## HfO4Ti [I-4m2], +2% uniaxial strain along [001]
GLLB-SC results
calculated minimum direct band gap: 4.700 eV

## 6H-SZn [P63mc], -4.5% uniaxial strain along [0001]
PBE results
calculated minimum direct band gap: 1.967 eV
measured: unstrained SZn (6H, P63mc): band gap = 3.84 eV

## InN
HSE03 results
calculated minimum direct band gap: 0.388 eV
measured: band gap = 0.7 eV (wurtzite, 298 K, approximate)

## MgS [P63mc]
LAK results
calculated minimum direct band gap: 4.462 eV

## AgORb [I4/mmm], -0.5% biaxial strain in the (001) plane
PBE results
calculated minimum direct band gap: 1.393 eV

## Zn4SSe2Te [P3m1], +2.4% biaxial strain in the (0001) plane, other dimensions held
HSE06@PBE results
calculated minimum direct band gap: 1.159 eV

## C2Mg [I4/mmm]
LDA results
calculated minimum direct band gap: 3.263 eV

## tetragonal O3PbTi, +2% biaxial strain in the (001) plane
PBE results
calculated minimum direct band gap: 1.901 eV

## YIn2AlN4 [Pm]
PBEsol results
calculated minimum direct band gap: 0.966 eV

## O4TiZr [Cmmm], -1% biaxial strain in the (001) plane
HSE06 results
calculated minimum direct band gap: 3.811 eV
measured: unstrained O4TiZr (alloy, Pbcn): band gap = 3.65 eV (diffuse reflectance at room temperature)

## CMg3Te [Pm-3m]
HSE06@PBE results
calculated minimum direct band gap: 1.450 eV

## Ba3O9Ti2Zr [P4mm]
PBE results
calculated minimum direct band gap: 2.050 eV

## InScN2 [P3m1], +1% biaxial strain in the (0001) plane
GW (G₀W₀@PBE) results
calculated minimum direct band gap: 2.106 eV

## GaN
GW (G₀W₀@LDA) results
calculated minimum direct band gap: 3.454 eV
measured: band gap = 3.39 eV (300 K)

## BiLi2NbO6 [R3]
PBE results
calculated minimum direct band gap: 1.732 eV

## 3C-SiC [F-43m]
PBE+D3 results
calculated minimum direct band gap: 4.537 eV
measured: smallest direct gap = 6.0 eV (cubic, 300 K)